First-principles data

crystal; space group; system; experimental value; method; volume [Å³/atom]
YAlF6; Fm-3m; +3% biaxial strain in the (001) plane; -; revTPSS; 16.8
cubic Nb₆RuAu; #200; -; -; GGA-PBEsol; 17.0
Sr2GeO4; Fddd; -; -; r2SCAN+D3(BJ)-ATM; 15.9
tetragonal CsK₂AsO₄; #121; at p = 5 GPa; -; MACE-MPA-0 (machine-learned potential); 18.8
tetragonal Ir₃Ga₂Al; #123; -; -; PET-OMat-S (machine-learned potential); 14.1
tetragonal Nb₄N₅; #87; ε_biax = -0.8% in the (001) plane; unstrained Nb4N5 (I4/m): volume = 11.28 Å³/atom (diffraction); HSEsol; 10.7
cubic Mo₃Ir; #223; -1% [111] uniaxial strain; -; PET-OMat-S (machine-learned potential); 15.4
cubic HfFeIrIn; #216; -; -; SOGGA; 15.5